Simulation summary

GW (G0W0 from HSE06) gives RbPbBi in P63mc (+1% biaxial strain in the (11-20) plane) a calculated band gap of 0.52 eV.
hybrid DFT (HSE06) gives CaSiP2O8 in C2/c, monoclinic (-1.2% [001] uniaxial strain) a calculated band gap of 7.79 eV.
MS-PBEl gives Pb2CaB6O12 in R-3, rhombohedral a calculated band gap of 4.60 eV.
hybrid DFT (HSE06) gives Ga4Al2N5P in Cm, monoclinic (pressurized to 6 GPa) a calculated band gap of 1.14 eV.
PBEsol+DMFT predicts that TaMoCo4Al2 in P4/mmm, tetragonal has a calculated band gap of 0.00 eV.
DFT (r2SCAN) predicts that Zr2TaMn3 in P4/mmm, tetragonal (using the Ti2TaMn3 cell parameters) has a calculated band gap of 0.00 eV.
DFT (LDA) predicts that XeF4 in I4/m, tetragonal has a calculated band gap of 3.43 eV.
hybrid DFT (HSE06) predicts that SnZn3 in Pm-3m (on the lattice of SnNi3) has a calculated band gap of 0.00 eV.
DFT-PBEsol gives Cd5HgS3Te3 in Cm, monoclinic a calculated band gap of 0.20 eV.
DFT-PBEsol predicts that hcp Lu (-0.75% [11-20] uniaxial strain) has a calculated band gap of 0.00 eV. Measurements on unstrained Lu (P63/mmc) find a band gap of 0 eV (a metal, no gap).
DFT (r2SCAN) gives Fr4Mg2Se3O in Cm, monoclinic a calculated band gap of 2.20 eV.
hybrid DFT (HSE06) gives chalcopyrite CdGeAs2 a calculated band gap of 0.49 eV. Measurements on CdGeAs2 (I-42d) find a band gap of 0.57 eV.